First-principles data

crystal & symmetry & case & theory & computed band gap E_g [eV] & expt. \\
\hline
LaNbO₄ (lanthanum niobate) & P4̄m2 & - & DFT-LDA & 1.3 & LaNbO4 (monoclinic fergusonite, C2/c): band gap = 4.35 eV (powder, UV-vis diffuse reflectance) \\
Mg3ZnO4 & Pm-3m & +0.5% uniaxial strain along [110] & GLLB-SC & 4.0 & - \\
carobbiite (potassium fluoride) & - & - & GW (G0W0 from PBE) & 9.9 & band gap = 10.8 eV (rock salt, mostly low-temperature values) \\
FeVO₄ (iron vanadate) & Cmcm & - & DFT (PBE) & 0.0 & FeVO4 (P-1): optical gap = 2.1 eV \\
Al₂As₃GaIn₃P₃ & Cm & - & DFT (PBE) & 0.7 & - \\
MoPbS₄ & Cmmm & - & DFT (PBEsol) & 0.0 & - \\
body-centered cubic magnesium & - & - & DFT (PBE) & 0.0 & Mg (phase not stated): band gap = 0 eV (a metal, no gap) \\
YGaN2 & P3m1 & +1.2% biaxial strain in the (0001) plane & DFT (PBEsol) & 0.7 & - \\
InTe (indium monotelluride) & Fm3̄m & at 4 GPa & PBEsol+D3 & 0.0 & InTe (tetragonal TlSe-type, I4/mcm) at ambient pressure: band gap = 0.4 eV (77 K, scanning tunnelling spectroscopy) \\
Ge₂NiPd & Pmn2₁ & -0.5% uniaxial strain along [100] & DFT (PBEsol) & 0.0 & - \\
Sn2SSe3 & - & sheet & DFT-LDA & 0.7 & - \\
Ba₂CuTe₃ & P6̄ & - & r2SCAN meta-GGA & 0.0 & - \\
PtTe₄V & P2/m & +6.75% shear strain between [100] and [010] & optB88-vdW & 0.0 & - \\
SnTaTe₄ & - & two-dimensional crystal, +3% biaxial strain in its plane & RPBE+SOC & 0.0 & - \\
LaCuOSe (lanthanum copper oxyselenide) & P4/nmm & -0.5% biaxial strain in the (110) plane & DFT (PBEsol) & 1.4 & unstrained LaCuOSe (P4/nmm): band gap = 2.8 eV (direct) \\
CuAu-ordered GaP₀.₅As₀.₅ & - & - & DFT (PBE) & 0.8 & GaP0.5As0.5 (alloy, F-43m): band gap = 2.0 eV (300 K) \\